[rVV10] ordered CdPb2I5.5Br0.5 in Pm: volume = 39.9 Å³/atom
[r²SCAN] ordered Cd0.8Zn0.2S in I-4m2, under biaxial strain of -2.4% in the (001) plane: strain normal to the (001) plane = 3.292 %
[PET-MAD-S 1.6 (machine-learned potential)] YSn2 in Cmcm: volume = 26.3 Å³/atom
[MACE-MPA-0 (machine-learned potential)] MnVB6 in Cm: formation energy = -0.37 eV/atom
[PET-OMat-S (machine-learned potential)] wurtzite mercuric selenide: shear modulus (Hill average) = 14.06 GPa, Young's modulus (Hill average) = 37.64 GPa, elastic constant C11 = 58.18 GPa, elastic constant C12 = 32.19 GPa, elastic constant C13 = 25.08 GPa, elastic constant C33 = 69.43 GPa; vs experiment: HgSe (F-43m): shear modulus = 14.8 GPa (isotropic average of measured elastic constants)
[HSE06] TiNbRh6Pb4 in Cmmm: density of states within about 0.4 eV of the Fermi level = 0.514 states/eV per atom
[PBEsol] V2Ru in P-3m1: bulk modulus = 258 GPa
[r2SCAN+rVV10] carbon dioxide in P4_2/mnm, at 2 gigapascals: volume = 11.9 Å³/atom; vs experiment: CO2 (Pa-3) at ambient pressure: volume = 14.82 Å³/atom (150 K, diffraction)